DFT results

Calculations on orthorhombic ZnSiSb2 (Pna21) with PBEsol yield an average volume per atom of 27.1 A^3/atom.

Calculations on rutile MgF2 (+3% (110) biaxial strain) with TM yield an average volume per atom of 11.3 A^3/atom. In experiments on unstrained MgF2 (P42/mnm), the volume is 10.88 Å³/atom (diffraction).

With HSE06, we obtain for rhombohedral BaIn2CaCl6 (R3) an average volume per atom of 34.8 A^3/atom.

Calculations on tetragonal Sn3GaIr4La2 (P-4m2) with r2SCAN+SOC yield an average volume per atom of 21.2 A^3/atom.

Calculations on Ag2Mo2O7 (P-1) with PBE0-1/3 yield an average volume per atom of 14.1 A^3/atom. In the lab, it shows a volume of 13.37 Å³/atom (diffraction).

With r2SCAN+D3(BJ), we obtain for CuSnSb (F-43m) an average volume per atom of 22.6 A^3/atom.

Calculations on cubic Rh3ScB (Pm-3m) with PBEsol yield an average volume per atom of 13.5 A^3/atom. Experimentally, it has a volume of 13.56 Å³/atom (diffraction).

With r2SCAN, we obtain for tetragonal Au2TlSb (P4/mmm) an average volume per atom of 24.0 A^3/atom.

Calculations on tetragonal Ag3Ni (P4/nmm) with PBEsol yield an average volume per atom of 15.1 A^3/atom.

With HSE06, we obtain for tetragonal SnPd4Sb (P4mm) an average volume per atom of 17.7 A^3/atom.

With HISS+SOC, we obtain for orthorhombic PbV3 (Cmcm) an average volume per atom of 15.7 A^3/atom. In the lab, PbV3 (Pm-3n) shows a volume of 15.04 Å³/atom (diffraction).

With PBEsol, we obtain for rhombohedral Al5Ga3PAs7 (R3m) (under 1.5 GPa) an average volume per atom of 22.1 A^3/atom.

Calculations on tetragonal CTe2 (P42/mnm) with rVV10 yield an average volume per atom of 35.1 A^3/atom.

With SevenNet-0 (machine-learned potential), we obtain for cubic SnTi3 (Pm-3m) (-0.8% (001) biaxial strain) an average volume per atom of 18.0 A^3/atom.

Calculations on AgAlSTe (Cc) (P1 order with 67% unlike pairs) with r2SCAN yield an average volume per atom of 25.6 A^3/atom.

Calculations on orthorhombic SiSe2 (C2221) with HSE06 yield an average volume per atom of 28.9 A^3/atom. Experimentally, SiSe2 (Ibam) has a volume of 28.28 Å³/atom (diffraction).